Calculated properties

| compound | space group | system | theory | remark | result | experimental value |
|---|---|---|---|---|---|---|
| Ta5WC2N4 | Cm | - | PET-OMat-S (machine-learned potential) | without LO-TO splitting | top optical phonon 750 cm⁻¹ | - |
| Cd3ZnS3Se | R3m | +2.4% biaxial strain in the (10-10) plane, other dimensions held | PBEsol+D3 | - | energy relative to the unstrained cell 13.56 meV/atom; mean in-plane stress, positive in tension 3.686 GPa | - |
| Al2AsSb | R3m | - | DFT (PBE) | without LO-TO splitting | top optical phonon 346 cm⁻¹ | - |
| SnF4 | I4/mmm | - | rev-vdW-DF2 | - | mean electron mass 0.58 electron masses | - |
| MnCoPd3Ni3 | P4mm | +2% uniaxial strain along [001] | DFT (PBE) | - | mean transverse strain -0.711 % | - |
| Li2MnS2O8 | P2_1/c | - | PBE+U | - | net moment 0.0 μB per atom | - |
| HfZr3O8 | Amm2 | - | DFT (PBE) | - | calculated smallest direct gap 4.242 eV | - |
| rutile SnO2 | P42/mnm | +2.25% shear strain between [100] and [001] | MACE-MPA-0+D3(BJ) (machine-learned potential) | - | energy relative to the unstrained cell 1.714 meV/atom; shear stress 1.978 GPa | - |
| Sr2FeAlO5 | Ima2 | - | PBE+U | - | volume 14 Å³ per atom | - |
| Cu2NiAl | F-43m | constrained to the Cu2NiSn lattice | DFT (r2SCAN) | - | density of states within about 0.2 eV of the Fermi level 0.438 states/eV per atom; mean Fermi velocity 7.794 10⁵ m/s; largest spin moment on one atom 0.000 μB | - |
| ZrN | Fm-3m | under 9 GPa | AM05 | without LO-TO splitting | top optical phonon 535 cm⁻¹ | - |
| SnGeC12 | R3m | - | AM05 | - | energy of formation 0.9 eV per atom | - |
| CdSnSb2 | R3m | ε_[1-100] = +1.5%, uniaxial | DFT-LDA | - | density of states within about 0.2 eV of the Fermi level 0.213 states/eV per atom; mean Fermi velocity 4.667 10⁵ m/s; energy relative to the unstrained cell 0.937 meV/atom; uniaxial stress, positive in tension 0.574 GPa | - |
| YTaO4 | P-4m2 | - | DFT (PBE) | - | volume 12 Å³ per atom | YTaO4 (P2/c): volume 12.21 Å³/atom (diffraction) |
| Cd2SnGeO6 | R3 | - | mBJ | - | calculated band gap 2.6 eV | - |
| SnCSi6 | R3m | - | PW91 | - | density of states within about 0.2 eV of the Fermi level 0.085 states/eV per atom | - |